DFT results

compound & space group & case & functional & remark & result & measured \\
\hline
Hf$_{4}$TaS$_{6}$Te$_{4}$ & P$\bar{3}$m1, trigonal & - & rVV10 & - & density of states within about 0.4 eV of the Fermi energy 0.375 states/eV per atom & - \\
vacancy-ordered double perovskite rubidium hexachlorotellurate(IV) & - & neutral Cl$_{i}$, 36-atom host supercell, chemical potentials taken from the elemental phases & TPSS & doubtful: it includes the strain energy of another functional's geometry & E$_{form}$ 1.23 eV & - \\
L12 TiZn3 & Pm-3m & - & PBEsol & - & cell length a 3.851 Å; mass density 7.092 g/cc; ⟨d$_{NN}$⟩ 2.723 Å; minimum nearest-neighbour distance 2.723 Å & a = 3.932 Å (diffraction) \\
intermetallic Fe$_{2}$Co$_{2}$PtNi(1 1 0) slab & P4/mmm, tetragonal & slab thickness = 6.1 Å & PBEsol & doubtful: it includes the strain energy of another functional's geometry & surface energy γ 2.56 J m⁻² & - \\
tetragonal SnRuSrBaO6 & I-4 & - & r²SCAN & - & max. atomic spin moment m$_{s}$ 1.491 μB & - \\
delta-titanium(II) hydride & - & W$_{Ti}$, substitution level 1/16 & WC & - & density of states within about 0.4 eV of the Fermi energy 0.454 states/eV per atom & - \\
InBi & - & (100) film, about 12 Å thick & PBE & - & work function φ 4.00 eV & - \\
tiemannite (mercury(II) selenide) & - & (1 1 0)-oriented surface, slab thickness = 8.9 Å & PBE & - & ionization potential (IP) 5.35 eV & HgSe (F-43m): ionisation energy 5.8 eV (photoelectric threshold) \\
gallium aluminum arsenide GaAl$_{2}$As$_{3}$ & Immm, orthorhombic & (0 0 1)-oriented surface, slab thickness = 22.4 Å & SevenNet-0 (machine-learned potential) & - & surface energy γ 0.40 J m⁻² & - \\
Ni3Al2 & P4/mmm & Pd substituting for Ni (next to 4 Al and 10 Ni), 1 in 24 & PBEsol & - & energy of substitution -0.15 eV & - \\
Si$_{5}$C$_{3}$SnGe & Cm, monoclinic & - & PBEsol & - & density of states within about 0.4 eV of the Fermi energy 0.168 states/eV per atom & - \\
zirconium nitride bromide & - & ultrathin sheet & PBE & - & ionization potential (IP) 6.23 eV & - \\
ordered AlP$_{0.5}$As$_{0.25}$Sb$_{0.25}$ & Pm, monoclinic & - & r²SCAN & - & average distance from Al to its 4 nearest neighbors 2.471 Å & - \\
Sn & Fm-3m & (111) surface, 11.2 Å film & PBEsol & - & surface energy γ 0.39 J m⁻² & Sn (I41/amd): mean surface energy 0.69 J/m² \\
ordered Sn$_{0.0625}$Ge$_{0.0625}$Si$_{0.875}$ & P$\bar{4}$m2, tetragonal & - & PBE & - & cell length a 7.865 Å; cell parameter along the c axis 5.546 Å & - \\
Sn4Re4AsS15 & P3m1 & - & PBE+D3(BJ) & - & density of states within about 0.4 eV of the Fermi energy 0.317 states/eV per atom & - \\